| Crystal | Space group | Case | Method | Remark | Result | experiment |
|---|---|---|---|---|---|---|
| trigonal Ge1 Si2 | No. 164 | Ge-site As, 1-in-8 replacement | optB88-vdW | - | theoretical maximum bandgap in the neighbourhood of the Fermi energy 0.494 eV; theoretical energy gap between occupied and unoccupied states 0.000 eV | - |
| orthorhombic lithium gallium sulfide (LiGaS2) | No. 33 | (100) surface plane, thickness t = 9.8 Å | DFT-LDA | - | electron affinity χ 3.88 eV | - |
| monoclinic As5 Ga5 In1 P1 | No. 8 | neutral P-on-Ga antisite defect (site 2 of 5), supercell size: 36 atoms | HSE06 hybrid DFT | doubtful | net spin magnetic moment per cell 0.000 μB | - |
| (11-20) rhombohedral Al5 As4 Sb1 surface | No. 160 | thickness t = 4.1 Å | DFT (PBEsol) | - | surface energy γ 0.61 J/m2 | - |
| (100) tetragonal C2 Ge1 Si3 surface | No. 119 | thickness t = 6.5 Å | DFT (PBEsol) | - | workfunction 4.55 eV | - |
| Ge2SSe | P21/m | sheet, 1 layer | HSE06@PBE | - | E_vac − E_VBM 5.19 eV | Ge2SSe (alloy, Pnma): ionisation energy 5.6 eV (XPS) |
| (100) orthorhombic Al3 As5 Ga2 surface | No. 44 | thickness t = 6.1 Å | PBE0@PBE | - | electron affinity χ 4.43 eV | - |
| In1 N2 Sc1 | - | (100) thin film, approximately 10 Å thick, {110} in cubic notation, with aluminum replacing the outermost scandium | DFT (PBEsol) | - | workfunction 5.15 eV | - |